First-principles data

| formula | symmetry | case | experiment | theory | remark | result |
|---|---|---|---|---|---|---|
| CaMgGe (calcium magnesium germanide) | Pnma | - | - | HSE06 | - | computed VBM–CBM gap 0.3 eV |
| BaSrPb₄Te₆ (barium strontium lead telluride) | C2/m | - | - | r²SCAN | - | orientationally averaged effective hole mass (harmonic average) 0.220 m_0; ω_max(Γ) of the simulation cell 142.8 1/cm; E_mix (ref. SrPb₂Te₃ and BaPb₂Te₃, both Immm) -0.367 meV/atom |
| CuSrSF | P4/nmm | - | - | r²SCAN | - | c33 105.1 GPa; c44 44.08 GPa; Poisson's ratio (Voigt–Reuss–Hill average) 0.283; polycrystalline longitudinal elastic wave velocity vl 5.007 km s⁻¹; vt (polycrystal) 2.756 km s⁻¹; Debye temperature from elastic constants 357.1 K |
| ordered TiSi₀.₂₅Ge₀.₇₅ | Cm | - | - | AM05 | doubtful: it includes the strain energy of another functional's geometry | enthalpy of formation -0.7 eV atom⁻¹ |
| CoCrN₂ (cobalt chromium nitride) | P6₃mc | - | - | r²SCAN | - | enthalpy of formation -0.1 eV atom⁻¹ |
| MgVI4 | R-3m | +3.6% uniaxial strain along [11-20], other dimensions held | - | PBE0 | - | magnetic moment 0.5 μB/atom |
| double perovskite InBa₂SbO₆ | - | - | - | HSE06 | - | computed Eg^dir 2.711 eV |
| ScGaAl₂N₄ (scandium gallium aluminum nitride) | P2/m | - | - | r²SCAN | - | ρ_calc 4.986 g/cm^3; average nearest-neighbor distance ⟨dNN⟩ 2.065 Å; a 5.124 Å; b lattice parameter 2.988 Å; c lattice constant 5.173 Å; lattice parameter β (conventional cell) 109.2 deg |
| InPd₅As (indium palladium arsenide) | P4/mmm | - | - | HSE06 | - | electronic DOS in a window of about ±0.2 eV centered on the Fermi energy 0.139 states/eV per atom |
| PtAg₂Au intermetallic | P4/mmm | - | - | HSE06 | - | cell volume per atom 17 Å^3/atom |
| Cs2SrPb2Se4 | C2/m | - | - | r²SCAN | - | cell volume per atom 37 Å^3/atom |
| B2 HfCo | - | at the lattice parameters of CoIn | - | WC | - | computed VBM–CBM gap 0.0 eV |
| Zr2PtAl3 | P3m1 | - | - | PBEsol | - | electronic DOS in a window of about ±0.2 eV centered on the Fermi energy 0.668 states/eV per atom |
| InGa₂As₃ (indium gallium arsenide) | C2/m | - | - | r²SCAN | without LO-TO splitting | ω_max(Γ) 266 1/cm |
| β-nickel monoaluminide | - | uniaxial strain ∥ [110]: -1% | - | LDA | - | electronic DOS in a window of about ±0.2 eV centered on the Fermi energy 0.394 states/eV per atom; average Fermi velocity 7.277 10⁵ m/s; energy relative to the unstrained structure 1.007 meV/atom; σ (uniaxial, tension positive) -2.691 GPa |
| CdMgRbCsP₂ | Pmm2 | - | - | PBEsol | doubtful | ε(0) 13 |
| La₃YO (lanthanum yttrium oxide) | Pm3̄m | - | - | LDA | - | softest optical mode frequency at q = 0 (negative if unstable) 92.01 1/cm |
| PdAl₂ intermetallic | Fm3̄m | strained +6.75% in shear between [110] and [001] | - | HSE12 | - | electronic DOS in a window of about ±0.2 eV centered on the Fermi energy 0.309 states/eV per atom; average Fermi velocity 12.89 10⁵ m/s; energy relative to the unstrained structure 11.27 meV/atom; σ_shear 3.076 GPa |
| stannite SnHgCu₂Se₄ | I4̄2m | uniaxial strain ∥ [110]: +0.5% | unstrained SnHgCu2Se4 (I-42m): volume 24.25 Å³/atom (diffraction) | HISS | - | cell volume per atom 25 Å^3/atom |
| AlPS₃Se | P1 | +1.6% (001) biaxial strain, out-of-plane dimension fixed | - | PBEsol | - | softest optical mode frequency at q = 0 (negative if unstable) 73.05 1/cm; average ε∞ 5.659; mean long-wavelength refractive index 2.379 |
| WPd₃ intermetallic | P6₃/mmc | - | - | PBEsol | - | electronic DOS in a window of about ±0.2 eV centered on the Fermi energy 0.760 states/eV per atom; modulus of rigidity (Hill average) 99.38 GPa; modulus of elasticity (Hill average) 263.5 GPa; c11 405.7 GPa; c12 198.9 GPa; c13 153.3 GPa |
| MgAgF₄ (magnesium silver fluoride) | P2₁/c | - | - | MS1 | - | electronic DOS in a window of about ±0.4 eV centered on the Fermi energy 0.301 states/eV per atom |
| Ca₄Ga₆O₁₃ (calcium gallium oxide) | I4̄3m | at the lattice parameters of Ca₄Al₆O₁₃ | - | TM | - | computed Eg^dir 3.221 eV |
| hexagonal hafnium diboride | - | - | - | OFR2 | - | electronic DOS in a window of about ±0.4 eV centered on the Fermi energy 0.100 states/eV per atom |
| TaNbNi intermetallic | Fmmm | - | - | SevenNet-l3i5 (machine-learned potential) | - | softest optical mode frequency at q = 0 (negative if unstable) 89.53 1/cm |
| NaBiHf₂O₆ (sodium bismuth hafnium oxide) | Imm2 | +2% strain along [001], no Poisson relaxation | - | HISS+SOC | - | computed Eg^dir 4.921 eV; energy relative to the unstrained structure 3.188 meV/atom; σ (uniaxial, tension positive) 3.876 GPa |
| tin dioxide (SnO₂) | P6₃22 | - | - | r²SCAN | - | ω_max(Γ) of the simulation cell 958.1 1/cm |
| TiMoGe4 | F222 | - | - | PBEsol | - | electron-phonon mass enhancement parameter λ 0.562; electron mean free path λ (300 K) 3.788 nm |
| RbKZnSn intermetallic | P2₁/m | +3.6% (001) biaxial strain | - | HSE06 | doubtful: the k-points may have missed a band edge, or a crossing of bands | computed Eg^dir 1.003 eV |
| V4GaGe | P4/mmm | -1% biaxial strain in the (001) plane | - | mBEEF | - | cell volume per atom 13 Å^3/atom |
| NaAsSe₂ | R3̄m | - | - | PET-OMat-S (machine-learned potential) | - | c44 21.48 GPa; Poisson's ratio (Voigt–Reuss–Hill average) 0.252; polycrystalline longitudinal elastic wave velocity vl 3.979 km s⁻¹; vt (polycrystal) 2.292 km s⁻¹; Debye temperature from elastic constants 263.8 K |
| Zr₃NiO (zirconium nickel oxide) | Cmcm | -1% (001) biaxial strain | - | MACE-MPA-0 (machine-learned potential) | - | energy relative to the unstrained structure 2.028 meV/atom; average of the two in-plane principal stresses (tension taken as positive) -1.973 GPa |